First-principles data

silver aluminium diselenide (AgAlSe2) in P-4m2, No. 115 by HSE06 => calculated minimum direct band gap 1.839 eV [experiment: AgAlSe2 (I-42d): band gap 2.55 eV]
MgZnIn4O8 in F-43m, No. 216, under uniaxial strain of -0.75% in the [111] direction by PBEsol => volume 12.7 Å^3/atom